First-principles data

Calculations on CdOSeZn (I212121, no. 24) with MACE-MPA-0 (machine-learned potential) yield a volume of 19.5 Å³/atom.
With DFT-PBEsol, we obtain for BiCuS3 (C2/m, no. 12) (at 6 gigapascals) a volume of 19.8 Å³/atom.
With CHGNet 0.3.0 (machine-learned potential), we obtain for CrO (chromium(II) oxide) (P42/mmc, no. 131) (under biaxial strain of -1.6% in the (001) plane) a volume of 12.4 Å³/atom.
Calculations on VWC2 (Pmm2) (-4.5% biaxial strain in the (001) plane) with DFT-PBEsol yield a volume of 9.1 Å³/atom.
Calculations on LiAc4HgGe2 (R-3m) with DFT-r2SCAN yield a volume of 31.0 Å³/atom.
With DFT-PBE, we obtain for Au3Ge2Pd3 (R-3m, no. 166) (at 4 gigapascals) a volume of 16.4 Å³/atom.
Calculations on C5NbTa2Ti2 (R3m, no. 160) with DFT-PBEsol yield a volume of 10.6 Å³/atom.
Calculations on Co2Fe3Ni7 (Pmm2, no. 25) (under biaxial strain of +2.4% in the (001) plane) with EAM (force field) yield a volume of 11.2 Å³/atom.
Calculations on CuInO2 (P4mm) with DFT-PBE yield a volume of 13.3 Å³/atom. As measured, CuInO2 (R-3m) has a volume of 13.60 Å³/atom (diffraction).
With SevenNet-l3i5 (machine-learned potential), we obtain for Ca2O6SnZr (Pmm2, no. 25) a volume of 14.3 Å³/atom.
With PET-OMat-S (machine-learned potential), we obtain for GeO8SiZr2 (P-4m2, no. 115) a volume of 24.9 Å³/atom.
With DFT (LDA), we obtain for gamma-platinum dibismuthide a volume of 25.1 Å³/atom. As measured, PtBi2 (Pa-3) has a volume of 25.09 Å³/atom (diffraction).
Calculations on HfMo2W2Zr (Imm2, no. 44) with SevenNet-0 (machine-learned potential) yield a volume of 18.5 Å³/atom.
Calculations on MgSSeZn (P3m1, no. 156) (at 1.5 gigapascals) with DFT-r2SCAN yield a volume of 22.2 Å³/atom.
Calculations on Al3GaN4 (Cm, no. 8) (P3m1 ordering) with PET-OMat-S (machine-learned potential) yield a volume of 10.9 Å³/atom.
Calculations on N3NbZr2 (P-3m1, no. 164) (under biaxial strain of +2.4% in the (11-20) plane) with PET-OMAD-S (machine-learned potential) yield a volume of 11.7 Å³/atom.
With DFT-PBEsol, we obtain for Ga3LaN6Sc2 (P3m1, no. 156) a volume of 11.3 Å³/atom.
With DFT-r2SCAN, we obtain for Pb5Se6Sn (P2/m, no. 10) (under biaxial strain of +0.8% in the (010) plane) a volume of 29.5 Å³/atom.
With PET-MAD-S 1.6 (machine-learned potential), we obtain for AlBi2Ga (P3m1, no. 156) a volume of 32.2 Å³/atom.
With DFT-r2SCAN, we obtain for GeHf2O8Sn (Cmmm, no. 65) (under biaxial strain of +0.75% in the (010) plane) a volume of 11.7 Å³/atom.
Calculations on alpha-tin with SevenNet-l3i5 (machine-learned potential) yield a volume of 36.8 Å³/atom. In experiments on Sn (Fd-3m), the volume is 34.19 Å³/atom (diffraction).
With DFT-PBEsol, we obtain for Cs2CuBiCl6 (P4/mmm) a volume of 29.0 Å³/atom.
Calculations on tetragonal yttrium oxychloride with MACE-MPA-0 (machine-learned potential) yield a volume of 16.9 Å³/atom. In experiments on YOCl (P4/nmm), the volume is 16.75 Å³/atom (diffraction).
Calculations on BaCaO6Ti2 (Pmm2, no. 25) (uniaxial strain ∥ [010]: +4.5%) with rigid-ion Morse (force field) (remark: doubtful) yield a volume of 12.3 Å³/atom.
With MACE-MPA-0 (machine-learned potential), we obtain for EuMnO2 (R-3m, no. 166) (under biaxial strain of -1% in the (0001) plane) (remark: not the ground state) a volume of 13.9 Å³/atom.
Calculations on cubic perovskite cesium tin iodide (uniaxial strain ∥ [001]: -2%) with DFT-PBEsol yield a volume of 45.8 Å³/atom. As measured, unstrained CsSnI3 (Pnma) has a volume of 43.59 Å³/atom (300 K, diffraction).
With SevenNet-0 (machine-learned potential), we obtain for In7P5As2 (R3m) a volume of 27.3 Å³/atom.
Calculations on AgLiZnS2 (I-4m2) with PET-OMat-S (machine-learned potential) yield a volume of 18.1 Å³/atom.
With DFT-PBEsol, we obtain for AlAsMn2Sc (I4mm, no. 107) (spins antiparallel between neighbouring (100) planes) a volume of 15.3 Å³/atom.
Calculations on Ba3O9Ti2Zr (Pmm2, no. 25) (under biaxial strain of +1.2% in the (001) plane) with SevenNet-0 (machine-learned potential) yield a volume of 14.4 Å³/atom.
With PET-OMat-S (machine-learned potential), we obtain for Co8Nb2TaTi (P3m1, no. 156) (uniaxial strain ∥ [0001]: +1%) a volume of 12.6 Å³/atom.
With DFT-PBEsol, we obtain for Sc3AlN4 (Cmmm) (+1.6% biaxial strain in the (001) plane) a volume of 10.8 Å³/atom.